Calculated properties

Q: What does PBEsol give for Ti<sub>5</sub>Ru in P4/mmm (remark: without LO-TO splitting)?
A: The maximum zone-center phonon frequency (no LO-TO splitting) is 310 cm-1.

Task: estimate the PBEsol result for AgIn<sub>2</sub>PSe<sub>2</sub> in I-4m2 ((001) biaxial strain, ε<sub>∥</sub> = +1%, ε<sub>⊥</sub> = 0) (remark: without LO-TO splitting).
Answer: maximum zone-center phonon frequency (no LO-TO splitting) 299 cm-1

Q: What does r2SCAN+D3(BJ) give for barium zincate (BaZnO<sub>2</sub>) in P3<sub>1</sub>21 (remark: without LO-TO splitting)?
A: The maximum zone-center phonon frequency (no LO-TO splitting) is 637 cm-1.

Q: What does PBEsol give for BaTa<sub>2</sub>As<sub>2</sub>O<sub>11</sub> in R-3m ((11-20) biaxial strain, ε = -1.2%) (remark: without LO-TO splitting)?
A: The maximum zone-center phonon frequency (no LO-TO splitting) is 1055 cm-1.

Q: What does HSE06+D3(BJ) give for HfSn<sub>2</sub>Te<sub>6</sub> in R-3 (external pressure of 2 GPa) (remark: without LO-TO splitting)?
A: The maximum zone-center phonon frequency (no LO-TO splitting) is 195 cm-1.

Task: estimate the PBEsol result for MnFe<sub>2</sub> in Cmcm ((100) biaxial strain, ε = -2.4%) (remark: without LO-TO splitting).
Answer: maximum zone-center phonon frequency (no LO-TO splitting) 351 cm-1

Q: What does PET-OMat-S (machine-learned potential) give for In<sub>4</sub>GaAsSb<sub>4</sub> in Imm2 (external pressure of 1.5 GPa) (remark: without LO-TO splitting)?
A: The maximum zone-center phonon frequency (no LO-TO splitting) is 204 cm-1.

Task: estimate the vdW-DF2 result for bismuth bromide (BiBr<sub>3</sub>) in C2/m (remark: without LO-TO splitting).
Answer: maximum zone-center phonon frequency (no LO-TO splitting) 148 cm-1

Q: What does PBEsol give for cadmium sulfide (CdS) in I4/m (remark: without LO-TO splitting)?
A: The maximum zone-center phonon frequency (no LO-TO splitting) is 341 cm-1.
Experiment gives CdS (F-43m) a highest zone-centre phonon of 246 cm⁻¹ (film, 4.1 nm, 100 K, in situ resonant Raman).

Task: estimate the HSE06 result for BeHg<sub>3</sub>S<sub>2</sub>Se<sub>2</sub> in Fmm2 (remark: without LO-TO splitting).
Answer: maximum zone-center phonon frequency (no LO-TO splitting) 515 cm-1

Q: What does PBEsol give for NaBaSrO<sub>6</sub>I in R3 (remark: without LO-TO splitting)?
A: The maximum zone-center phonon frequency (no LO-TO splitting) is 656 cm-1.

Q: What does PBEsol give for Cd<sub>4</sub>SnSb in P4/mmm (remark: without LO-TO splitting)?
A: The maximum zone-center phonon frequency (no LO-TO splitting) is 125 cm-1.

Q: What does r2SCAN give for HfTi<sub>2</sub>Fe<sub>3</sub>Al<sub>6</sub> in Imm2 (lattice fixed to that of HfTi<sub>2</sub>Ru<sub>3</sub>Al<sub>6</sub>) (remark: without LO-TO splitting)?
A: The maximum zone-center phonon frequency (no LO-TO splitting) is 386 cm-1.

Q: What does r2SCAN give for magnesium metasilicate (MgSiO<sub>3</sub>) in C2/m (remark: without LO-TO splitting)?
A: The maximum zone-center phonon frequency (no LO-TO splitting) is 1048 cm-1.
In the lab, MgSiO3 (R-3) shows a highest zone-centre phonon of 802 cm⁻¹ (powder, 293 K, Raman spectroscopy).

Task: estimate the r2SCAN result for gallium(II) sulfide (GaS) in Pnnm (+2% strain along the [100] axis, no transverse cell relaxation) (remark: without LO-TO splitting).
Answer: maximum zone-center phonon frequency (no LO-TO splitting) 395 cm-1
In experiments on unstrained GaS (hexagonal layered, P63/mmc), the highest zone-centre phonon is 360 cm⁻¹ (300 K, Raman spectroscopy).

Task: estimate the r2SCAN result for half-Heusler ScRhTe ((001) biaxial strain, ε<sub>∥</sub> = +2.25%, ε<sub>⊥</sub> = 0) (remark: without LO-TO splitting).
Answer: maximum zone-center phonon frequency (no LO-TO splitting) 214 cm-1